crystal	symmetry	system	lab value	functional	remark	result
trigonal Ga4Se3S	P3m1	-	-	r2SCAN+D3(BJ)	-	hole mass (harmonic mean over directions) 0.363 m_e
alpha-quartz GeO2	P3_221	-	-	LDA+U	doubtful	hole mass (harmonic mean over directions) 7.944 m_e
orthorhombic ScGaO3	Pnma	-	-	r2SCAN+rVV10	doubtful	hole mass (harmonic mean over directions) 1.420 m_e
NaScF4	P-6	+2% biaxial strain in the (11-20) plane, other dimensions held	-	r²SCAN	doubtful	hole mass (harmonic mean over directions) 6.100 m_e
cubic K2PdCl6	Fm-3m	-	-	r²SCAN	doubtful	hole mass (harmonic mean over directions) 1.619 m_e
Mg2TiGeO6	R3	-1.6% uniaxial strain along [0001]	-	GGA-PBEsol	doubtful	hole mass (harmonic mean over directions) 1.300 m_e
monoclinic InAlSe2	Cm	+2% uniaxial strain along [100], other dimensions held	-	PBE+D3(BJ)	-	hole mass (harmonic mean over directions) 0.337 m_e; energy relative to the unstrained cell 3.491 meV/atom; uniaxial stress, positive in tension 2.323 GPa
monoclinic LaBi3O8	Cm	-	-	GGA-PBEsol	doubtful	hole mass (harmonic mean over directions) 2.615 m_e
orthorhombic Li3BiO4	Pmn2_1	-	-	GGA-PBE	-	hole mass (harmonic mean over directions) 1.095 m_e
rhombohedral SnSi6C7	R3m	-1.5% uniaxial strain along [0001]	-	PBEsol+D3	-	hole mass (harmonic mean over directions) 0.603 m_e
tetragonal GeSi9	I-4m2	-	-	GFN1-xTB (tight binding)	-	hole mass (harmonic mean over directions) 0.284 m_e; shear modulus (Hill average) 45.06 GPa; Young's modulus (Hill average) 114.5 GPa; elastic constant C11 150.3 GPa; elastic constant C12 38.40 GPa
Ga6P5As	Cm	-	-	WC	-	hole mass (harmonic mean over directions) 0.172 m_e
monoclinic GaAl3O6	Cm	+0.75% biaxial strain in the (001) plane	-	GGA-PBEsol	doubtful	hole mass (harmonic mean over directions) 3.849 m_e
monoclinic La2GeSiO7	Cm	-	-	WC	doubtful	hole mass (harmonic mean over directions) 1.465 m_e
tetragonal perovskite BaTiO3	-	-4.5% uniaxial strain along [001]	-	GGA-PBE	doubtful	hole mass (harmonic mean over directions) 1.157 m_e
Li2SrGeS4	I-42m	+1.6% biaxial strain in the (001) plane, other dimensions held	-	GGA-PBE	-	hole mass (harmonic mean over directions) 0.754 m_e
CaB2SnO6	R-3	at 3 GPa	-	optB88-vdW	doubtful	hole mass (harmonic mean over directions) 2.921 m_e
tetragonal BaSrHf2O6	P4/mmm	-2% biaxial strain in the (001) plane	-	revTPSS	doubtful	hole mass (harmonic mean over directions) 1.196 m_e
GeSe2	Ibam	-	-	PBE+D3	doubtful	hole mass (harmonic mean over directions) 1.406 m_e
Pb2TiSnO6	P4mm	-3.6% uniaxial strain along [001]	-	DFT-LDA	-	hole mass (harmonic mean over directions) 0.584 m_e; energy relative to the unstrained cell 7.848 meV/atom; uniaxial stress, positive in tension -5.657 GPa
rhombohedral Sc3InN4	R-3m	-0.8% biaxial strain in the (0001) plane	-	GGA-PBE	-	hole mass (harmonic mean over directions) 0.402 m_e; energy relative to the unstrained cell 2.279 meV/atom; mean in-plane stress, positive in tension -3.653 GPa
rhombohedral Cs4ZrGeCl12	R-3m	-	-	GGA-PBEsol	doubtful	hole mass (harmonic mean over directions) 2.430 m_e
4H-SiC	P6_3mc	-1.6% biaxial strain in the (0001) plane	unstrained SiC (4H, P63mc): hole mass 1 m_e (density-of-states)	GFN1-xTB (tight binding)	-	hole mass (harmonic mean over directions) 1.033 m_e; energy relative to the unstrained cell 9.107 meV/atom; mean in-plane stress, positive in tension -8.280 GPa
Cu2O	Pn-3m	+2.4% biaxial strain in the (110) plane	unstrained Cu2O (cuprite, Pn-3m): hole mass 0.58 m_e	r²SCAN	-	hole mass (harmonic mean over directions) 0.429 m_e; energy relative to the unstrained cell 2.098 meV/atom; mean in-plane stress, positive in tension 1.081 GPa
cubic Sr2PbZrO6	Fm-3m	at 7.5 GPa	-	GGA-PBEsol	doubtful	hole mass (harmonic mean over directions) 0.655 m_e
monoclinic SiGe	C2/c	at 2 GPa	-	GGA-PBE	-	hole mass (harmonic mean over directions) 0.148 m_e
HfTiO4	I-4m2	-	-	r²SCAN	-	hole mass (harmonic mean over directions) 2.501 m_e
orthorhombic BaSi6N8	Imm2	-0.5% biaxial strain in the (100) plane	-	GGA-PBE	-	hole mass (harmonic mean over directions) 1.803 m_e; energy relative to the unstrained cell 0.731 meV/atom; mean in-plane stress, positive in tension -1.789 GPa
tetragonal Cd5S4Te	I-4m2	on the lattice of Hg5S4Te	-	GGA-PBEsol	doubtful	hole mass (harmonic mean over directions) 0.565 m_e
Na3SbO4	I-43m	-	-	PBE+D3(BJ)	-	hole mass (harmonic mean over directions) 2.148 m_e
monoclinic BaGa2As2	P2_1/c	-	-	GGA-PBEsol	-	hole mass (harmonic mean over directions) 0.419 m_e
trigonal Li2CuBr3	P-3m1	-	-	GGA-PBEsol	doubtful	hole mass (harmonic mean over directions) 1.527 m_e